{"formula": "monoclinic Sb2F7", "sg": "#11", "xc": "evGW0", "computed VBM–CBM gap [eV]": 7.77}
{"formula": "Mg2As2O7", "sg": "C2", "xc": "HSE06 hybrid DFT", "computed VBM–CBM gap [eV]": 5.52}
{"formula": "monoclinic Ba2Ir3O10", "sg": "#12", "xc": "r2SCAN meta-GGA", "computed VBM–CBM gap [eV]": 0.00}
{"formula": "monoclinic Na2MgSiO4", "sg": "#7", "xc": "GW (G0W0@r2SCAN)", "computed VBM–CBM gap [eV]": 7.40}
{"formula": "Zn2SnGeAs4", "sg": "I-4", "xc": "HSE06 hybrid DFT", "computed VBM–CBM gap [eV]": 0.95}
{"formula": "MgHfCl6", "sg": "P-31c", "xc": "HSE06 hybrid DFT", "computed VBM–CBM gap [eV]": 5.42}
{"formula": "orthorhombic Ba5In4Te4S7", "sg": "#44", "observed": "band gap 2.13 eV (optical absorption edge)", "xc": "HSE06 hybrid DFT", "computed VBM–CBM gap [eV]": 2.05}
{"formula": "orthorhombic HSiAsO3", "sg": "#62", "xc": "r2SCAN+D4", "computed VBM–CBM gap [eV]": 5.19}
{"formula": "CsCd4As3", "sg": "P4/mmm", "xc": "an optimally tuned hybrid with spin-orbit coupling", "computed VBM–CBM gap [eV]": 0.74}
{"formula": "Mg2ZnS3", "sg": "Cc", "xc": "HSE06 hybrid DFT", "computed VBM–CBM gap [eV]": 4.10}
{"formula": "orthorhombic CsCuSe4", "sg": "#19", "xc": "HSE06 hybrid DFT", "computed VBM–CBM gap [eV]": 1.92}
{"formula": "monoclinic Gd4Te7", "sg": "#3", "xc": "HSE06 hybrid DFT", "computed VBM–CBM gap [eV]": 0.51}
{"formula": "monoclinic RbAuI3", "sg": "#12", "observed": "band gap 1.11 eV (distorted double perovskite, monoclinic, powder absorption spectroscopy)", "xc": "HSE06 hybrid DFT", "computed VBM–CBM gap [eV]": 0.86}
{"formula": "orthorhombic BiInTe", "sg": "#62", "xc": "HSE06 hybrid DFT", "computed VBM–CBM gap [eV]": 1.06}
{"formula": "ScRuAl", "sg": "Cmcm", "xc": "r2SCAN meta-GGA", "computed VBM–CBM gap [eV]": 0.00}
{"formula": "trigonal Li2TcF6", "sg": "#162", "xc": "HSE06 hybrid DFT", "computed VBM–CBM gap [eV]": 4.48}